formula & space group & system & method & remark & net spin moment [Bohr magnetons per atom] & experimental value \\
\hline
tetragonal Co1 Cu1 Mn2 Se4 & P4̄2m, no. 111 & - & LDA+SOC & doubtful & 0.74 & - \\
tetragonal Al1 Fe5 Ga2 & I4/mmm, no. 139 & moments aligned ferromagnetically & DFT (PBEsol) & - & 0.93 & - \\
rhombohedral Fe₃C (iron carbide) & R3̄c, no. 167 & 120° spin configuration & DFT-LDA & - & 0.00 & Fe3C (cementite, Pnma): saturation moment per atom 1.2 μB (291 K, average per Fe atom at 18 C) \\
rhombohedral Mn1 O8 Zr3 & R3̄m, no. 166 & - & r2SCAN+rVV10 & - & 0.25 & - \\
orthorhombic Al5 Co2 Ir1 Ni1 Ru1 & Amm2, no. 38 & - & DFT-LDA & - & 0.00 & - \\
MoCu3 & Pm-3n & - & mBEEF & - & 0.74 & - \\
LuCo & Pm-3m & - & DFT-LDA & - & 0.13 & - \\
triple perovskite barium nickel niobate & - & under uniaxial strain of -2.25% in the [112̄0] direction & DFT (PBEsol) & - & 0.13 & unstrained Ba3NiNb2O9 (P-3m1): saturation moment per atom 0.1467 μB (polycrystal, in a saturating field, 1.4 K, high-field DC magnetization) \\
orthorhombic Br2 Cr2 O1 S1 & Pmmn, no. 59 & at 0.5 gigapascals & DFT-LDA & - & 1.00 & - \\
hexagonal cerium sesquioxide & - & - & HSE06 hybrid DFT & - & 0.40 & - \\
Cu2MoCl6 & R3 & - & HLE17 & - & 0.22 & - \\
tetragonal As2 Er1 Pd1 & P4/nmm, no. 129 & in the UPdAs₂ lattice & HISS & - & 0.67 & - \\
FePt5 & P4/mmm & - & r2SCAN+SOC & - & 0.71 & - \\
tetragonal Co1 Pt2 Zn1 & P4mm, no. 99 & in the CoNi₂Zn lattice & BLYP & - & 0.36 & - \\
monoclinic Fe2 O12 Te3 & P2₁/c, no. 14 & - & r2SCAN+rVV10 & not the ground state & 0.59 & - \\
cubic Al1 Co1 Mn1 Rh1 & P4̄3m, no. 215 & - & PBEsol+SOC & - & 1.08 & - \\